Compound & Space group & measured & Method & Computed band-gap energy [eV] \\
\hline
CuSr$_2$O$_3$ & Immm & band gap 1.5 eV (single-chain cuprate) & DFT-r2SCAN & 1.14 \\
orthorhombic perovskite GaYO$_3$ & - & - & DFT-r2SCAN & 4.81 \\